Task: estimate the r2SCAN+D3(BJ) result for Y3Ge2 (P4/mbm).
Answer: atomic volume 24.1 Å³/atom

Task: estimate the r2SCAN+rVV10 result for the neutral Se vacancy (V(Se)) in AgCu2Se4Sn (I-42m) (32-site supercell, all Δμ = 0 relative to the elemental phases) (remark: doubtful: it includes the strain energy of another functional's geometry).
Answer: formation energy 1.75 eV

Task: estimate the HSE result for the (010) face of ordered Cs0.5K0.5C (Pnma) (d_slab = 11.7 Å).
Answer: calculated VBM–CBM gap 3.39 eV

Q: What does r2SCAN+SOC give for the (001) surface of HfRhSi (Pnma) (11.1 Å film)?
A: The work function φ is 3.77 eV.

Task: estimate the r²SCAN result for the (100) surface of Sc4SiSe3 (I4/mmm) (5.4 Å film).
Answer: average distance from each atom to its closest neighbor 2.679 angstrom, slab thickness between the outermost nuclei 3.125 angstrom and minimum interatomic distance 2.619 angstrom

Task: estimate the r2SCAN+rVV10 result for Mg on the Bi site (Mg(Bi)) in AtBi2LuO4 (P4/mmm) (substituted fraction x = 1/8) (remark: doubtful: it includes the strain energy of another functional's geometry).
Answer: ΔE_sub -1.63 eV

Q: What does SevenNet-0 (machine-learned potential) give for K2CdGeO4 (I-4) (remark: doubtful: it relaxed to a cell whose proportions differ from the given one's by over 8%)?
A: The lowest zone-centre optic mode frequency (negative when imaginary) is 65.57 cm⁻¹.

Task: estimate the GGA-PBEsol result for a neutral Ta vacancy (4-fold site) in BaTa5O8 (P4/m) (28-atom cell).
Answer: density of states N(E) averaged over approximately E_F ± 0.4 eV 0.245 states/eV per atom

Task: estimate the HSE12 result for a (0001) thin film of metallic lithium (roughly 15 Å in thickness, outermost Li sites occupied by Mg) (remark: doubtful).
Answer: work function φ 3.89 eV

Task: estimate the r2SCAN+D3(BJ) result for the (101) face of GeTa2 (I4/mcm) (d_slab = 6.0 Å).
Answer: density of states N(E) averaged over approximately E_F ± 0.2 eV 0.858 states/eV per atom

Task: estimate the r2SCAN+D3(BJ) result for a 2D sheet of ordered Sn0.5Ge0.5Se2 (P2/m) (1-layer slab).
Answer: E_f -0.21 eV atom⁻¹

Q: What does SevenNet-l3i5 (machine-learned potential) give for strontium orthosilicate (P21/m) (remark: without LO-TO splitting)?
A: The ω_max(Γ) is 876 cm⁻¹.

Task: estimate the DFT-LDA result for Chevrel-phase Mo6S8Y.
Answer: density of states N(E) averaged over approximately E_F ± 0.4 eV 0.370 states/eV per atom

Task: estimate the GGA-PBEsol result for MnCo8 (I4/mmm).
Answer: aggregate shear-wave velocity V_S 3.277 km s⁻¹ and elastic Debye temperature θ_D 494.8 K

Q: What does r²SCAN give for Bi3SbTe6 (P21/m)?
A: The m_h* (harmonic average over directions) is 0.600 m_e, the Voigt–Reuss–Hill shear modulus is 7.33 GPa, the Young's modulus (Voigt–Reuss–Hill average) is 19.54 GPa, the VRH Poisson's ratio is 0.334 and the polycrystalline longitudinal sound velocity is 2.081 km s⁻¹.

Task: estimate the vdW-DF-cx result for the (101) face of Cu4Ni (I4/mmm) (d_slab = 7.4 Å) (remark: doubtful: it includes the strain energy of another functional's geometry).
Answer: specific surface energy 2.59 J m⁻²

Q: What does PET-OMat-S (machine-learned potential) give for neutral C in an interstitial position (C(i)) in Mo2V (I4/mmm) (in the molybdenum-rich limit, using a cell of 27 atoms)?
A: The formation energy is 0.25 eV.

Task: estimate the HSE result for As2RhSc6 (P-62m).
Answer: calculated VBM–CBM gap 0.00 eV

Task: estimate the BEEF-vdW result for MnSe8Sn2V (P-1) (remark: not the ground state; doubtful: it relaxed to a cell whose proportions differ from the given one's by over 8%).
Answer: density of states N(E) averaged over approximately E_F ± 0.4 eV 0.541 states/eV per atom, spin polarisation of the electronic states near the Fermi level 46.39 % and maximum local spin moment 3.145 Bohr magnetons

Q: What does HSE give for CIn2Y6 (Fm-3m)?
A: The density of states N(E) averaged over approximately E_F ± 0.2 eV is 0.694 states/eV per atom.

Task: estimate the TASK result for SbSc2Te (R-3m).
Answer: density of states N(E) averaged over approximately E_F ± 0.2 eV 0.507 states/eV per atom and average band velocity magnitude at E_F 4.961 10⁵ m/s

Task: estimate the GGA-PBEsol result for F8MgSrZn2 (Cmmm).
Answer: Voigt–Reuss–Hill shear modulus 30.68 GPa, Young's modulus (Voigt–Reuss–Hill average) 82.62 GPa, VRH Poisson's ratio 0.347, polycrystalline longitudinal sound velocity 5.589 km s⁻¹ and aggregate shear-wave velocity V_S 2.708 km s⁻¹

When undoped BiTaO4 (P-1) is measured, the band gap is 2.77 eV (powder, UV-visible diffuse reflectance).
Task: estimate the optB88-vdW result for Sr on the Ta site (Sr(Ta)) (site 1 of 2) in bismuth tantalate (P-1) (substituted fraction x = 1/4).
Answer: calculated largest energy gap near the Fermi level 1.619 eV and calculated gap between the highest occupied and lowest unoccupied levels 0.120 eV

Task: estimate the GGA-PBEsol result for W on the vanadium site (W(V)) in AlNb2V3 (R-3m) (substituted fraction x = 1/12).
Answer: density of states N(E) averaged over approximately E_F ± 0.4 eV 1.013 states/eV per atom

Q: What does r2SCAN+D3(BJ) give for a neutral Se antisite on the S site (Se(S)) (site 3 of 6) in ordered PtS1.5Se0.5 (P3m1) (36-site supercell)?
A: The mean radial displacement of the defect's first coordination shell (positive outward) is 0.044 angstrom and the largest displacement of a host atom is 0.061 angstrom.

Q: What does r²SCAN give for the (110) face of Al4IrNi2Rh (P4/mmm) (d_slab = 4.1 Å)?
A: The work function φ is 4.89 eV.

Q: What does r²SCAN give for a (010) thin film of AlIrLa (thickness ≈ 8 Å, indices referred to the ordered cell, Ga substituted for the outermost Al)?
A: The work function φ is 3.02 eV.

Q: What does PET-OMat-S (machine-learned potential) give for Hf on the Sc site (Hf(Sc)) (next to 2 In and 10 Sc) in InSc7 (Fm-3m) (substituted fraction x = 1/28)?
A: The ΔE_sub is 0.23 eV.

Task: estimate the r2SCAN-L result for MgAlScCd (I4/mmm) (remark: doubtful: the cell and its end members may not have kept one structure).
Answer: excess enthalpy over a mechanical mixture of I4/mmm Mg2ScCd and I4/mmm Al2ScCd 29.05 meV atom⁻¹

Task: estimate the GGA-PBEsol result for the (10-10) face of In2OTi6 (P-3m1) (d_slab = 20.3 Å).
Answer: specific surface energy 1.79 J m⁻²

Q: What does r²SCAN give for CTi3Tl (Pm-3m)?
A: The VRH Poisson's ratio is 0.265, the polycrystalline longitudinal sound velocity is 5.915 km s⁻¹, the aggregate shear-wave velocity V_S is 3.343 km s⁻¹ and the elastic Debye temperature θ_D is 446.4 K.

Task: estimate the r²SCAN result for S substituting for O in La4Cu2O (I4/mmm) (1 in 5).
Answer: ΔE_sub 2.69 eV